Formula & Symmetry & System & experimental value & Theory & Remark & Result \\
\hline
Bi3FeO6 & Cmc21, orthorhombic & (110) slab & - & band alignment (HSE06, as a correction to r2SCAN) & the crystal distorts in a learned potential & barrier for electrons from InP by HSE06 1.43 eV; barrier for holes from InP by HSE06 0.29 eV; limiting barrier from InP by HSE06 at the most stable face 0.29 eV \\
AlAs3O6 & Cmc21, orthorhombic & - & - & r2SCAN+rVV10 & - & formation energy -1.60 eV per atom \\
ZnGaAlSe4 & I-4 & - & - & an optimally tuned hybrid (PBE-based) & - & tuned share of exact exchange at short range 34.6 %; spread of the Wannier function that it's tuned on 2.55 Å² \\
Ta11Pt4 & P42/mnm & - & - & r2SCAN meta-GGA & - & density 17.87 g/cm³; energy above competing phases 2 meV/atom; cohesive energy 7.82 eV/atom; states at Fermi level 0.72 per eV per atom \\
sodalite-type C4A3 & - & (110) slab & - & r2SCAN+rVV10 & - & surface energy 1.45 J/m² \\
Co2As2O5 & Pccn & - & - & r2SCAN+U & - & density 5.35 g/cm³; energy above competing phases 168 meV/atom \\
AlCr3 & Pm-3n, cubic & - & - & r2SCAN meta-GGA & - & net magnetic moment 0.00 μB per atom \\
ThAg2Cd & Fm-3m & - & - & r2SCAN meta-GGA & - & bulk modulus 91 GPa \\
NSc2 & R-3m, rhombohedral & (0001) slab & - & GGA-PBEsol & - & work function 4.32 eV \\
RhSc3Si3 & Pnma, orthorhombic & compare: mixture & - & DFT-LDA & - & theoretical band gap in LDA 0.00 eV \\
AuTe4Y5 & I4/m, tetragonal & - & - & r2SCAN+rVV10 & - & formation energy -1.46 eV per atom \\
Li3Nd3Mo2O12 & Ia-3d & - & - & r2SCAN meta-GGA & - & shear modulus 73 GPa; Young's modulus 185 GPa \\
Mo2Nb3Ti4 & P-1, triclinic & - & - & GGA-PBEsol & - & volume 16.4 Å³ per atom \\
Cs6K3AlSb4 & P63/mmc & (10-12) surface & - & r2SCAN+rVV10 & may be polar & surface energy 0.32 J/m² \\
Ag2MgSnTe4 & I-4, tetragonal & carriers: holes & - & HSE06 with spin-orbit coupling where it matters, at 300 K & - & density-of-states mass of the holes in HSE06 0.49 mₑ \\
FePt4 & I4/m, tetragonal & (121) slab & - & RPBE & - & adsorption energy of O by RPBE 1.09 eV; adsorption energy of C by RPBE 2.13 eV; adsorption energy of C less that of O by RPBE 1.041 eV \\
Cu3Ga3Hg2Te8 & P-4, tetragonal & - & - & r2SCAN+rVV10 & - & density 6.58 g/cm³; energy above competing phases 11 meV/atom; cohesive energy 2.96 eV/atom \\
Cu3Mo2O9 & P-1, triclinic & - & - & r2SCAN meta-GGA & - & net magnetic moment 0.00 μB per atom \\
Cu2InBTe4 & I-4 & - & - & a search for surface states (r2SCAN) & may differ on a face or cut of like energy & theoretical reach of empty surface states into the gap 0.26 eV; theoretical reach of filled surface states into the gap 0.00 eV; theoretical part of the gap that surface states fill 0.26 eV \\
lithiowodginite (LiO8Ta3) & - & - & - & HSE06 hybrid DFT & - & theoretical least direct gap 5.05 eV; theoretical band gap with spin-orbit coupling 4.93 eV \\
HfVIr & Imma & (011) surface & - & r2SCAN meta-GGA & - & surface energy 2.83 J/m² \\
SrAg2SiS4 & I222 & - & - & the study of doping limits (r2SCAN+rVV10, against HSE06's band edges) & - & n-type doping limit below the conduction-band bottom 1.452 eV; p-type doping limit above the valence-band top -1.12 eV \\
BO3RbSr & P63/mmc, hexagonal & - & - & r2SCAN meta-GGA & - & density 4.10 g/cm³; energy above competing phases 22 meV/atom; cohesive energy 5.57 eV/atom \\
O8TlV3 & P21/m, monoclinic & - & volume 13.55 Å³/atom (diffraction) & r2SCAN meta-GGA & - & volume 13.7 Å³ per atom \\
Ca3CuSi2 & Pnma & - & - & r2SCAN+rVV10 & - & volume 24.0 Å³ per atom \\
Li7W5O16 & P1 & - & - & r2SCAN+U+rVV10 & - & volume 10.3 Å³ per atom \\
MgPm2Se4 & Fd-3m, cubic & - & - & r2SCAN+rVV10 & - & shear modulus 19 GPa; Young's modulus 51 GPa \\
K2Zn2Mo3O12 & P21/c & - & - & r2SCAN+U & - & bulk modulus 39 GPa \\
Fe3Co4Ge & Im-3m & (110) surface & - & RPBE & on the FeCo side of (110), next to Co and Fe & barrier to splitting gaseous N2 in RPBE 1.37 eV; barrier to splitting adsorbed N2 in RPBE 1.52 eV; transition-state energy for splitting N2 in RPBE 1.373 eV; energy of N2's fragments side by side in RPBE -0.79 eV \\
Li3La2(BO3)3 & P21/c & - & - & r2SCAN meta-GGA & - & shear modulus 40 GPa; Young's modulus 106 GPa \\
HfTe7S8O32 & P1 & - & - & HSE06 hybrid DFT & - & net magnetic moment 0.00 μB per atom \\
GaO3Sc & C2/m, monoclinic & ion: H, by: interstitial, directions: 3 & - & HSE06 (on a learned potential's structures, which DFT didn't relax again where its forces were small, with any size correction from that potential's own relaxations, and in HSE06's lattice) & - & migration barrier for interstitial H in all three directions, by HSE06 1.499 eV \\